GGA-PBEsol run on monoclinic intermetallic Cr3Fe3GaBi (Pm) finished: computed bandgap = 0.00 eV
GGA-PBE run on rhombohedral Cs6OCl4 (R-3c), +2% biaxial (0001) strain at constant perpendicular cell length finished: computed bandgap = 1.98 eV
LDA run on monoclinic hafnium vanadium chloride HfVCl8 (P2) (remark: doubtful: so small a gap may close between the k-points) finished: computed bandgap = 0.04 eV
GGA-PBEsol run on Al2Se2Te, sheet finished: computed bandgap = 0.00 eV
HSE run on GeSiO4 (P-3m1) finished: computed bandgap = 5.63 eV
HSE06@PBE run on orthorhombic MgSiSb2 (Pna21) finished: computed bandgap = 1.23 eV
GLLB-SC run on trigonal GeSi3 (P3m1), -1.2% equibiaxial strain in (0001) finished: computed bandgap = 0.41 eV
GGA-PBE run on cubic zinc cadmium telluride ZnCd3Te4 (P-43m), -3.6% strain along [110], no Poisson relaxation finished: computed bandgap = 0.68 eV
GGA-PBE run on rhombohedral Ge3Si (R-3m), +1% equibiaxial strain in (0001) finished: computed bandgap = 0.19 eV
GW (G0W0 from PBE) run on LiH (Fm-3m), +3% uniaxial strain along [110] finished: computed bandgap = 4.65 eV
rVV10 run on Ge2C3 (R-3m) finished: computed bandgap = 0.00 eV
MS2 run on trigonal Pt3TeSe5 (P3m1), +3% equibiaxial strain in (0001) finished: computed bandgap = 0.00 eV
HSE03 run on tetragonal lanthanum lutetium yttrium oxide LaLuY2O6 (I-42m) finished: computed bandgap = 3.99 eV
r²SCAN run on tetragonal intermetallic Be12Pt (I4/mmm), uniaxial strain ε = +1.5% along [001] finished: computed bandgap = 0.00 eV
LDA run on zinc-blende ZnS (F-43m) finished: computed bandgap = 1.78 eV; vs experimental value: band gap 3.8 eV (sphalerite, p-type)
HSE06@PBE run on Sn3SiO8 (P2/m), at 20 GPa finished: computed bandgap = 4.38 eV
LDA run on Ga2SeS (P-6m2), P-6m2 order with 0% unlike pairs finished: computed bandgap = 0.88 eV
HSE run on hexagonal rubidium sodium selenide Rb5NaSe3 (P-62m) finished: computed bandgap = 1.88 eV
PW91 run on rock-salt CsCl (Fm-3m) finished: computed bandgap = 5.07 eV; vs experimental value: CsCl (CsCl type, Pm-3m): band gap 8.3 eV (mostly low-temperature values)
revPBE run on cubic scandium aluminum nitride ScAl3N4 (Pm-3m) finished: computed bandgap = 2.14 eV
r2SCAN+rVV10 run on tetradymite-type Sb2SeTe2 (R-3m), +3% biaxial (0001) strain at constant perpendicular cell length (remark: doubtful: the gap is so narrow that the bands may be crossed or inverted) finished: computed bandgap = 0.14 eV; vs experimental value: unstrained Sb2SeTe2 (R-3m): band gap 0.34 eV (296 K, optical transmission)
HSE run on ErS2 (P4/nmm) finished: computed bandgap = 0.00 eV
LDA+U run on tetragonal magnesium lead oxide MgPb3O4 (I4mm) finished: computed bandgap = 2.06 eV
GGA-PBEsol run on orthorhombic barium lead titanium oxide BaPbTi2O6 (Amm2), at p = 3 GPa finished: computed bandgap = 2.11 eV